Calculated properties

Task: estimate the r2SCAN meta-GGA result for VMoH (Cm, #8) (in the unit cell of TiMoH).
Answer: density of states N(E) averaged over approximately E_F ± 0.2 eV 0.479 states/eV per atom and average electron speed at the Fermi level 4.282 10⁵ m/s

Q: What does WC give for CoCu3 (Cmmm)?
A: The density of states N(E) averaged over approximately E_F ± 0.2 eV is 0.685 states/eV per atom, the average electron speed at the Fermi level is 3.421 10⁵ m/s, the near-E_F spin polarization is -47.50 % and the maximum site-projected spin moment is 1.343 μB.

Q: What does optB86b-vdW give for CuO (cupric oxide) (P42/mmc, #131) (-1.5% (001) biaxial strain)?
A: The density of states N(E) averaged over approximately E_F ± 0.2 eV is 0.575 states/eV per atom and the average electron speed at the Fermi level is 2.862 10⁵ m/s.

Q: What does DFT (PBE) give for PbZnSeTe (Fmmm, #69) (2 GPa)?
A: The density of states N(E) averaged over approximately E_F ± 0.2 eV is 0.426 states/eV per atom.

Task: estimate the RPBE result for PtPd3Ge4 (Pm, #6).
Answer: density of states N(E) averaged over approximately E_F ± 0.2 eV 0.290 states/eV per atom

Q: What does DFT (PBEsol) give for Sr2TiCoO6 (P4/mmm, #123)?
A: The density of states N(E) averaged over approximately E_F ± 0.2 eV is 0.409 states/eV per atom, the near-E_F spin polarization is -87.57 % and the maximum site-projected spin moment is 1.221 μB.

Task: estimate the AM05 result for WAl2 (Fm-3m, #225).
Answer: density of states N(E) averaged over approximately E_F ± 0.2 eV 1.118 states/eV per atom and average electron speed at the Fermi level 3.896 10⁵ m/s

Q: What does DFT (PBE) give for Hf2ZrCN2 (P-3m1) (+3% uniaxial strain along [0001], other dimensions held)?
A: The density of states N(E) averaged over approximately E_F ± 0.2 eV is 0.269 states/eV per atom.

Task: estimate the WC result for CoNiSi4 (P4/mmm, #123) (-3% (001) biaxial strain).
Answer: density of states N(E) averaged over approximately E_F ± 0.2 eV 0.180 states/eV per atom

Task: estimate the DFT-LDA result for TaSnPtS6 (P3m1, #156) (2 GPa).
Answer: density of states N(E) averaged over approximately E_F ± 0.2 eV 0.229 states/eV per atom

Task: estimate the DFT (PBE) result for NbPdCo2Si4 (Pm, #6) (8 GPa).
Answer: density of states N(E) averaged over approximately E_F ± 0.2 eV 0.471 states/eV per atom

Task: estimate the DFT (PBE) result for cubic Laves phase ZrV2.
Answer: density of states N(E) averaged over approximately E_F ± 0.2 eV 1.858 states/eV per atom

Q: What does DFT (PBE) give for AgCuSn (I4mm, #107) (16 GPa)?
A: The density of states N(E) averaged over approximately E_F ± 0.2 eV is 0.241 states/eV per atom and the average electron speed at the Fermi level is 10.93 10⁵ m/s.

Q: What does rSCAN give for Nb2Ti3N5 (I4/mmm, #139) (uniaxial strain ε = +2% along [100])?
A: The density of states N(E) averaged over approximately E_F ± 0.2 eV is 0.449 states/eV per atom.

Q: What does r2SCAN meta-GGA give for NiZnInAs (P3m1, #156) (in the unit cell of NiZnInSb)?
A: The density of states N(E) averaged over approximately E_F ± 0.2 eV is 0.440 states/eV per atom and the average electron speed at the Fermi level is 6.100 10⁵ m/s.

Experimentally, NbCo2 (Fd-3m) has a Young's modulus of 290 GPa (nanoindentation).
Task: estimate the DFT (PBEsol) result for NbCo2 (Fd-3m, #227).
Answer: density of states N(E) averaged over approximately E_F ± 0.2 eV 1.564 states/eV per atom, G_H 130.4 GPa, VRH-averaged elastic modulus E 335.2 GPa, elastic modulus C11 402.3 GPa, elastic modulus C12 189.8 GPa and elastic modulus C44 149.5 GPa